DFT results

r2SCAN gives TaNb3VN5 (space group R3m) (under 8 GPa pressure) an a of 3.058 Å, a c-axis lattice parameter of 37.40 Å, a density of 9.550 g cm⁻³, an average nearest-neighbor distance ⟨dNN⟩ of 2.141 Å, a min. N–1NN distance of 2.059 Å and a largest N–ligand distance in the first coordination shell of 2.216 Å.
SevenNet-l3i5 (machine-learned potential) predicts that ordered In0.75Al0.25P0.5As0.5 (space group R3m) has a volume per atom of 26.4 Å3/atom.
rVV10 predicts that carborundum (space group P3m1) has a volume per atom of 11.7 Å3/atom. As measured, SiC (51-layer polytype, R3m) has a volume of 10.34 Å³/atom (diffraction).
SevenNet-0 (machine-learned potential) gives Cd3In (space group Pm-3m) a volume per atom of 24.4 Å3/atom.
MACE-MPA-0 (machine-learned potential) gives Sn2CSi (space group P21/m) a volume per atom of 21.4 Å3/atom.
r2SCAN predicts that silicon(IV) oxide (space group P6222) ((0001) plane strained biaxially by -2.4%) (remark: doubtful) has a directionally averaged hole effective mass (harmonic mean) of 2.233 mₑ.
PBEsol predicts that CsBC7 (space group Amm2) has an a of 5.937 Å, a lattice parameter b of 5.054 Å, a c-axis lattice parameter of 8.756 Å, a density of 2.879 g cm⁻³ and an average nearest-neighbor distance ⟨dNN⟩ of 1.641 Å.
LAK gives ordered Hf0.2Zr0.8N (space group I4/m) a heat of formation of -1.83 eV per atom.
PBEsol predicts that a 2D form of ordered W0.5Mo0.5S1.25Se0.75 (+1.2% in-plane uniaxial strain perpendicular to the shortest lattice vector) has a me* of 0.42 mₑ.
LDA predicts that SrSc2B2O7 (space group R32) (remark: doubtful) has a directionally averaged hole effective mass (harmonic mean) of 4.211 mₑ.
r2SCAN gives zirconium orthogermanate (space group I-4m2) a volume per atom of 12.4 Å3/atom. In the lab, ZrGeO4 (I41/a) shows a volume of 10.41 Å³/atom (diffraction).
PBE+D3 predicts that In2SeS (space group P63mc) (at 4 GPa) has a calculated minimum direct energy gap of 0.737 eV.
MS2 gives Mg5Pb (space group R32) (remark: doubtful) a density of electronic states g(E) within roughly 0.2 eV on either side of the Fermi level of 0.461 states/eV per atom.
vdW-DF gives strontium zirconium trioxide (space group Cmcm) a heat of formation of -3.59 eV per atom. When SrZrO3 (Pnma) is measured, the formation enthalpy is -1767.3 kJ/mol, or -3.6634 eV/atom (298 K).
r2SCAN gives K2MnV4O13 (space group I4mm) a magnetization M of 0.15 Bohr magnetons per atom.
MACE-MPA-0 (machine-learned potential) gives BaFe2PbO6 (space group P4/mmm) a VRH shear modulus G of 62.77 GPa, a Young's modulus (Voigt–Reuss–Hill average) of 165.6 GPa, an elastic modulus C11 of 204.4 GPa, an elastic modulus C12 of 121.2 GPa, an elastic modulus C13 of 123.0 GPa and an elastic modulus C33 of 233.1 GPa.